We ran r2SCAN+rVV10 on PdK2Rb2Te2Cl2 (space group Cmmm) and found that its atomic volume is 31 Å³/atom.
As measured, PbSb2O6 (P-31m) has a volume of 14.49 Å³/atom (diffraction). When rosiaite (lead metaantimonate) is calculated with DFT (r2SCAN), the atomic volume is 15 Å³/atom.